Simulation summary

When GaAl2BN4 in P3m1 (at 3 GPa) is calculated with optB88-vdW, the calculated band gap E_g is 3.60 eV. We ran PBE+rVV10L on PdPt3SiGe3 in Pm, monoclinic (+0.8% (010) biaxial strain) and found that its calculated band gap E_g is 0.00 eV. We ran r2SCAN+D3(BJ) on indium aluminum arsenide (InAl3As4) in P-4m2, tetragonal (using the GaAl3As4 cell parameters) and found that its calculated band gap E_g is 1.72 eV. We ran rev-vdW-DF2 on GePb6C7 in R3m, rhombohedral and found that its calculated band gap E_g is 0.00 eV. When lanthanum lutetium aluminum selenide (La2LuAl3Se9) in Cmmm, orthorhombic (under 6 GPa) is calculated with DFT-PBE, the calculated band gap E_g is 0.00 eV. When scandium niobium oxide (ScNbO4) in P-4m2, tetragonal (under 3 GPa) is calculated with DFT (LDA), the calculated band gap E_g is 1.73 eV. When ScNbO4 (monoclinic wolframite-type, P2/c) at ambient pressure is measured, the band gap is 4.8 eV (powder, UV-vis diffuse reflectance). When pre-perovskite PbTiO3 (uniaxially strained by -1% along [001]) is calculated with DFT-r2SCAN, the calculated band gap E_g is 2.81 eV. We ran SCAN on aluminum gallium arsenide (Al2GaAs3) in I-4m2, tetragonal (+2% (110) biaxial strain) and found that its calculated band gap E_g is 1.42 eV. We ran GW (G0W0@PBE) on barium strontium fluoride (BaSrF4) in P4/mmm, tetragonal and found that its calculated band gap E_g is 9.48 eV. When hafnium vanadium oxide (HfVO4) in P2_1, monoclinic (+3% biaxial (010) strain at constant perpendicular cell length) is calculated with DFT-PBEsol, the calculated band gap E_g is 0.00 eV. We ran HSEsol on a sheet of GeS (-0.5% equibiaxial in-plane strain) and found that its calculated band gap E_g is 2.23 eV. When chromium iron copper germanide (CrFeCu4Ge2) in R-3m, rhombohedral is calculated with DFT-PBEsol, the calculated band gap E_g is 0.00 eV. When BaTi2HfO6 in R32 (at 3 GPa) is calculated with DFT-PBE, the calculated band gap E_g is 0.00 eV. When lanthanum yttrium aluminum oxide (LaYAl2O6) in I-42m, tetragonal (-1% (001) biaxial strain) is calculated with DFT-PBEsol, the calculated band gap E_g is 3.41 eV. We ran DFT-r2SCAN on gold lead phosphide (Au2PbP2) in Cmcm, orthorhombic and found that its calculated band gap E_g is 0.00 eV. We ran GW (G0W0@PBE) on In2Ga2SSe3 in P3m1 (at 0.5 GPa) and found that its calculated band gap E_g is 1.40 eV. When Ag3Pd3Sn2 intermetallic in Pm, monoclinic (using the Ag3Cu3Sn2 cell parameters) is calculated with DFT-PBEsol, the calculated band gap E_g is 0.00 eV. We ran HSE06@PBE on anatase-type ZrO2 and found that its calculated band gap E_g is 5.89 eV. In the lab, ZrO2 (phase not stated) shows a band gap of 5.8 eV. When Ba2MgCl4I2 in I4/mmm, tetragonal (under 1.5 GPa) is calculated with HSE06@PBE, the calculated band gap E_g is 4.50 eV. When Al3N2As in P3m1 (on the lattice of Al3N2P) is calculated with DFT (LDA), the calculated band gap E_g is 0.00 eV. When halite (NaCl) (uniaxially strained by -3% along [111]) is calculated with GW (G0W0@PBE), the calculated band gap E_g is 8.04 eV. Experiment gives unstrained NaCl (rocksalt, Fm-3m) a band gap of 8.4 eV (80 K, direct, Γ15(3/2)-Γ1 interband threshold, optical absorption). When rocksalt YSe in Fm-3m, cubic (-1.2% (001) biaxial strain) is calculated with DFT-r2SCAN, the calculated band gap E_g is 0.00 eV. As measured, unstrained YSe (Fm-3m) has a band gap of 0 eV (a metal, no gap). We ran rev-vdW-DF2 on SnReS2Se2 in P2/m and found that its calculated band gap E_g is 0.00 eV. We ran PBE+D3(BJ) on titanium zirconium sulfide (TiZrS4) in P-6m2, hexagonal and found that its calculated band gap E_g is 0.00 eV. When In2GaP3 in I-4m2 (-3% biaxial strain in the (110) plane) is calculated with HSE06@PBE, the calculated band gap E_g is 1.62 eV. We ran DFT-PBE on FePtNi2 intermetallic in Pmm2, orthorhombic (-4.5% (001) biaxial strain) and found that its calculated band gap E_g is 0.00 eV. We ran DFT-HSE06 on a sheet of ZrSSe and found that its calculated band gap E_g is 1.45 eV. When wurtzite MgTe is calculated with GW (G0W0@PBE), the calculated band gap E_g is 3.71 eV. When it is measured, the band gap is 3.49 eV (β, wurtzite, direct). When Ga6AsSb5 in Cm, monoclinic (+1% (001) biaxial strain) is calculated with WC, the calculated band gap E_g is 0.00 eV. We ran RPBE on β-MnO2 in P4_2/mnm, tetragonal and found that its calculated band gap E_g is 0.00 eV. Experiment gives MnO2 (P42/mnm) a band gap of 0.26 eV (powder). We ran PBE0 on cadmium mercury selenide (CdHg2Se3) in P3m1, trigonal (remark: doubtful: the run may have ended in a false, metastable or unconverged electronic or spin state) and found that its calculated band gap E_g is 0.39 eV. When LiOH in P4/nmm (+0.75% uniaxial strain along [100]) is calculated with HSE06@PBE, the calculated band gap E_g is 6.13 eV.